Simulation summary

According to optB86b-vdW, HfSiO$_4$ in Pmc2$_1$, no. 26 has a hole conductivity effective mass (directional harmonic mean) of 3.323 mₑ.
At the GW (G0W0@PBE) level, ordered AlP$_{0.5}$As$_{0.5}$ in R3m, no. 160 (ε$_{biax}$ = +3.6% in the (0001) plane) shows a computed minimum direct band gap of 2.300 eV.
At the mBJ level, BaSe3 in P-421m (+2.25% biaxial strain in the (001) plane) shows a computed E$_g$ of 1.61 eV. In the lab, unstrained BaSe3 (P-421m) shows a band gap of 1.6 eV (powder, optical absorption edge).
According to HSE06, Sc2Ge2Se5 in P-3m1 has a computed E$_g$ of 1.27 eV.
At the GFN1-xTB (tight binding) level, In$_3$GaBN$_5$ in R3m, no. 160 shows a mean atomic volume of 14.0 A^3/atom.
At the PET-OMat-S (machine-learned potential) level, CoPt$_3$GeSi$_3$ in Pm, no. 6 (+1.5% [100] uniaxial strain) shows a strain-induced change in total energy of 1.420 meV/atom and a σ$_{uniaxial}$ (tensile > 0) of 1.994 GPa.
At the PBE level, Ag$_6$GaSb in P-6m2, no. 187 shows a mean atomic volume of 18.8 A^3/atom.
According to PET-OMat-S (machine-learned potential), Zn$_6$S$_5$Se in P3m1, no. 156 (ε$_{biax}$ = -1.5% in the (0001) plane) has a mean atomic volume of 20.3 A^3/atom.
According to r2SCAN, ordered Si$_{0.5}$Ge$_{0.5}$ in I-4m2, no. 119 has a D(E) averaged from about 0.2 eV below to about 0.2 eV above E$_F$ of 0.352 states/eV per atom and a Fermi velocity averaged over the Fermi surface of 13.74 10⁵ m/s.
At the r2SCAN level, rock-salt RbF in Fm-3m shows a Hill shear modulus of 13.83 GPa, an E$_{VRH}$ of 36.28 GPa, a C11 of 70.01 GPa, a C12 of 13.05 GPa and a ν$_H$ of 0.311. In experiments on it, the shear modulus is 12.74 GPa (rock salt, single crystal, 300 K, Hill average from single-crystal constants, ultrasonic pulse), the Young's modulus is 33.35 GPa (NaCl structure, polycrystal, 298 K, Voigt-Reuss-Hill average of single-crystal constants, from single-crystal elastic constants), the C11 is 55.25 GPa (300 K), the C12 is 14.49 GPa (NaCl type, single crystal, 300 K, adiabatic) and the Poisson's ratio is 0.276 (298.15 K).
According to r2SCAN, In$_2$Ga$_2$AsSb$_3$ in Imm2, no. 44 (at 0.5 GPa) has a D(E) averaged from about 0.2 eV below to about 0.2 eV above E$_F$ of 0.446 states/eV per atom.
According to PBE+U, Pb$_3$MnV$_2$O$_9$ in Cmcm, no. 63 has an enthalpy of formation of -2.00 eV per atom.